DFT results

Crystal; Space group; Case; measured; Method; Remark; Result
La2AlGaO6 (lanthanum aluminum gallium oxide); R-3; -; -; r²SCAN; -; mean electron mass 1.35 m_e
Mg-Al compound Mg2Al5; I4/mmm; substitutional mercury impurity at the magnesium site, on 1 of 10 sublattice sites; -; PBE; doubtful: it includes the strain energy of another functional's geometry; substitution energy 0.13 eV
Ti2Ni2GeSi; P2_1/m; -; -; PBE; -; "lattice constant a 6.213 Å; lattice constant b 3.705 Å; lattice constant c 7.109 Å; density 6.370 g/cm³; mean distance to the nearest neighbour 2.423 Å; β of the conventional cell 90.53 °"
wurtzite GaAs; P63mc; (11-20) surface, 8.1 Å film; bulk GaAs (zincblende, F-43m): band gap 1.42 eV (297 K, earlier measurement quoted from literature); RPBE; -; theoretical band gap 1.57 eV
Sn2Si3C2Ge3; R3m; (11-20) facet, 3.7 Å thick film; -; LDA; -; "mean distance to the nearest neighbour 2.093 Å; distance between the film's outermost nuclei 3.188 Å; shortest distance between two atoms 1.781 Å"
ZrNbCN; R3m; neutral C-on-N antisite, 28-atom cell; -; PBE; -; density of states within about 0.4 eV of the Fermi level 0.316 states/eV per atom
NiAs-type MnSb; -; (11-20) facet, 4.1 Å thick film; -; PBE; -; surface energy 0.69 J/m2
Cd5Se4Te; I-4m2; (100) facet, 6.7 Å thick film; -; PBE; -; ionization energy 5.41 eV
NbWS3Te; P3m1; substitutional antimony impurity at the tellurium site, +0.8% biaxial strain in the (0001) plane (indexed on the ordered cell), 1 in 4; -; LDA; doubtful; density of states within about 0.4 eV of the Fermi level 0.543 states/eV per atom
GaAl3O6; R-3; -; -; PBEsol; -; volume 9.3 Å³/atom
Au-Cd compound AuCd; P-6m2; (11-20) facet, 10.6 Å thick film; -; PBE; doubtful: it includes the strain energy of another functional's geometry; surface energy 0.52 J/m2
Li3Sb (lithium antimonide); Immm; -; Li3Sb (α, Na3As type, P63/mmc): band gap 1.0 eV (thermal gap, approximate); HSE03; -; theoretical band gap 1.11 eV
rock-salt HfN; Fm-3m; neutral missing hafnium atom, 32 atoms/cell; -; rev-vdW-DF2; -; density of states within about 0.4 eV of the Fermi level 0.277 states/eV per atom
Ru-Pt-Ni compound Ru2PtNi; Cm; (010) facet, 6.6 Å thick film; -; PBE; -; density of states within about 0.2 eV of the Fermi level 1.666 states/eV per atom
TiO2 (titanium oxide); P3_121; (10-11) facet, 3.9 Å thick film; TiO2 (phase not stated): ionisation energy 7.3 eV; LDA+U; -; ionization energy 7.55 eV
TaSi (tantalum silicide); P6_3/mmc; (0001) facet, 9.8 Å thick film; -; PET-OMat-S (machine-learned potential); -; surface energy 1.32 J/m2
Fe-Co compound FeCo5; P-6m2; (11-20) facet, 6.1 Å thick film; -; PBEsol; -; surface energy 2.84 J/m2
Ta-W-Mo compound TaWMo; P3m1; -; -; PBE; -; "lattice constant a 4.534 Å; lattice constant c 2.796 Å; density 15.37 g/cm³; mean distance to the nearest neighbour 2.768 Å; shortest distance between two atoms 2.762 Å"
Sc2O3 (scandium oxide); R-3c; (0001) facet, 9.6 Å thick film; -; PBE; -; electron affinity 3.84 eV
AgCuAl2O4 (silver copper aluminum oxide); P-6m2; -; -; PBE; without LO-TO splitting; top optical phonon 788 cm-1
In5Sb4Bi; Cm; Pb substituting for In (site 1 of 5), 1 in 15; -; PBEsol; -; "lattice constant a 8.100 Å; lattice constant b 4.674 Å; lattice constant c 19.10 Å; mean distance from the doped site to its 4 nearest neighbours 2.955 Å; change in volume per atom 1.154 %"
ScGaN2 (scandium gallium nitride); R-3m; neutral gallium antisite on the scandium site, 28-atom cell, chemical potentials of the pure elements; -; MS2; doubtful: it includes the strain energy of another functional's geometry; defect formation energy 3.83 eV
TaNb3V2C6 (tantalum niobium vanadium carbide); C2/m; -; -; PBEsol; -; energy of formation -0.57 eV/atom
litharge (PbO); -; neutral interstitial lithium, supercell of 32 atoms, under lead-rich conditions; -; PBE; doubtful: it includes the strain energy of another functional's geometry; defect formation energy 0.28 eV